Task: estimate the MACE-MPA-0 (machine-learned potential) result for monoclinic Pd3NiGe4 (Pm).
Answer: energy of formation -0.4 eV/atom

Q: What does PBE give for Nb2CO (P3m1) (remark: without LO-TO splitting)?
A: The top optical phonon is 655 cm-1.

Q: What does rev-vdW-DF2 give for monoclinic MnBeSbCl (Cm)?
A: The mean distance from the Sb site to its 4 nearest neighbours is 2.543 Å.

Q: What does PET-OMAD-S+D3(BJ) (machine-learned potential) give for rhombohedral ZnGeN2 (R-3m)?
A: The volume is 9 Å³/atom.
When ZnGeN2 (Pna21) is measured, the volume is 11.40 Å³/atom (diffraction).

Task: estimate the PBEsol result for orthorhombic Cs2SiP2 (Ibam).
Answer: hole mass (harmonic mean over directions) 0.727 m_e

Task: estimate the PBEsol result for monoclinic AlGa2BN4 (Cm).
Answer: static permittivity 16

Q: What does PBE give for orthorhombic Hf2SrSnO6 (Pmm2)?
A: The shear modulus (Hill average) is 57.35 GPa, the Young's modulus (Hill average) is 149.5 GPa, the Poisson's ratio (Hill average) is 0.303, the longitudinal speed of sound in a polycrystal is 5.184 km/s and the transverse speed of sound in a polycrystal is 2.756 km/s.

Task: estimate the PBE result for monoclinic TiSiS4 (P2).
Answer: density 1.794 g/cm³, mean distance to the nearest neighbour 2.166 Å, lattice constant a 6.742 Å, lattice constant b 7.363 Å, lattice constant c 11.43 Å and β of the conventional cell 91.32 °

Q: What does PBE give for wurtzite ZnO (P63mc) (-1.6% uniaxial strain along [1-100])?
A: The lattice constant a is 3.246 Å, the lattice constant c is 5.314 Å, the density is 5.509 g/cm³, the mean distance to the nearest neighbour is 1.995 Å, the shortest distance from Zn to its first shell of neighbours is 1.995 Å and the longest distance from Zn to its first shell of neighbours is 2.004 Å.
Experiment gives unstrained ZnO (wurtzite, P63mc) a = 3.249, c = 5.205 Å (synthetic). Experiment gives unstrained ZnO (zincite, P63mc) a density of 5.66 g/cm³ (293 K).

Q: What does PBEsol give for tetragonal CdPbRb2Cl6 (P4/mmm)?
A: The hole mass (harmonic mean over directions) is 0.233 m_e.

Q: What does PBE+D3(BJ) give for α-Si3N4 (P31c) (under biaxial strain of -2.4% in the (10-10) plane, other dimensions fixed)?
A: The theoretical band gap is 4.5 eV.
Measurements on unstrained Si3N4 (P31c) find an optical gap of 5.6 eV (powder, diffuse reflectance edge).

Q: What does HSE06@PBE give for CuAu-I Ga0.5Al0.5As ((001)-plane biaxial strain: -0.5%)?
A: The theoretical smallest direct gap is 1.608 eV.

Q: What does LDA give for hexagonal ordered W0.5Mo0.5S2 (P-6m2)?
A: The energy of formation is -1.2 eV/atom.

Task: estimate the PBEsol result for alpha-FeBiO3 ((0001)-plane biaxial strain: +1.5%).
Answer: strain normal to the (0001) plane -1.224 %

Q: What does PBE+D3(BJ) give for tetragonal CdSnO2 (P4mm)?
A: The density is 6.484 g/cm³, the mean distance to the nearest neighbour is 2.207 Å, the lattice constant c is 4.351 Å and the mean distance from the Cd site to its 4 nearest neighbours is 2.230 Å.

Q: What does rigid-ion Morse (force field) give for tetragonal SnZn4SiO8 (I-4) (under biaxial strain of -1.5% in the (110) plane, other dimensions fixed) (remark: without LO-TO splitting)?
A: The top optical phonon is 872 cm-1.

Task: estimate the GW (G0W0@LDA) result for t-HfO2 ((001)-plane biaxial strain: +2%).
Answer: theoretical band gap 6.2 eV
Measurements on unstrained HfO2 (amorphous) find a band gap of 5.7 eV (electron energy loss spectroscopy).

Task: estimate the PET-OMAD-S (machine-learned potential) result for Sn2CGe (Pmn21).
Answer: energy of formation 0.5 eV/atom

Q: What does r2SCAN+rVV10 give for cubic Co2Mo (Fd-3m)?
A: The density of states within about 0.2 eV of the Fermi level is 0.956 states/eV per atom, the spin polarisation near the Fermi level is -26.14 % and the largest spin moment on one atom is 1.924 μB.

Task: estimate the GFN1-xTB (tight binding) result for 3C-Ag.
Answer: shear modulus (Hill average) 21.58 GPa, Young's modulus (Hill average) 60.84 GPa, elastic constant C11 130.2 GPa, elastic constant C12 103.3 GPa, elastic constant C44 29.67 GPa and Poisson's ratio (Hill average) 0.410
In experiments on it, the shear modulus is 30.3 GPa (293 K, isotropic aggregate), the Young's modulus is 82.7 GPa (293 K, isotropic aggregate), the C11 is 120 GPa (fcc, single crystal, 298 K), the C12 is 90 GPa (fcc, single crystal), the C44 is 45.4 GPa (fcc, single crystal, 298 K, adiabatic) and the Poisson's ratio is 0.369.

Q: What does PBE give for tetragonal La2MgO4 (I4/mmm) (uniaxial strain ∥ [110]: +2.4%)?
A: The volume is 14 Å³/atom.

Task: estimate the MACE-MPA-0 (machine-learned potential) result for GdYO2 (R3m) (+2% biaxial strain in the (0001) plane).
Answer: volume 20 Å³/atom

Task: estimate the PBE result for tetragonal ordered CuCl0.2Br0.8 (I4/mmm).
Answer: energy of formation -0.2 eV/atom

Q: What does PBE give for Co3NiPt4 (Im-3m)?
A: The theoretical band gap is 0.0 eV.